Task: estimate the TM result for Ta2O5 (tantalum pentoxide) [Pmmn] (-3% biaxial strain in the (001) plane).
Answer: mean atomic volume 13.5 Å3/atom
In the lab, unstrained Ta2O5 (Pmmm) shows a volume of 12.73 Å³/atom (diffraction).

Task: estimate the DFT (PBEsol) result for NaMgBN2 [I-4m2] (-2.25% uniaxial strain along [001], other dimensions held) (remark: without LO-TO splitting).
Answer: highest phonon wavenumber at q = 0 (without LO–TO splitting) 1702 1/cm

Task: estimate the hybrid DFT (HSE06) result for Nb2Ge [P-62m].
Answer: formation energy from the elements -0.46 eV/atom

Task: estimate the DFT (PBEsol) result for MgCd2Zn2O5 [R3m] (-1% biaxial strain in the (10-10) plane) (remark: without LO-TO splitting).
Answer: highest phonon wavenumber at q = 0 (without LO–TO splitting) 611 1/cm

Task: estimate the DFT (PBEsol) result for Ti6HfV2In3 [Cmmm].
Answer: formation energy from the elements -0.11 eV/atom

Task: estimate the hybrid DFT (HSE06) result for Zr2TiNbN4 [P3m1].
Answer: mean atomic volume 10.9 Å3/atom

Task: estimate the DFT (PBEsol) result for MoVC2 [P6_3/mmc].
Answer: elastic constant C33 743.3 GPa, elastic constant C44 230.6 GPa, Poisson's ratio (Voigt–Reuss–Hill average) 0.242, aggregate compressional wave velocity V_P 9.182 km/s, transverse wave speed c_T in a polycrystalline solid 5.359 km/s and Debye temperature derived from elastic moduli 831.0 K

Q: What does BEEF-vdW give for InGeTe2 [R-3m] (-1.5% biaxial strain in the (0001) plane)?
A: The lowest zone-center optical phonon frequency (negative if imaginary) is 24.98 1/cm.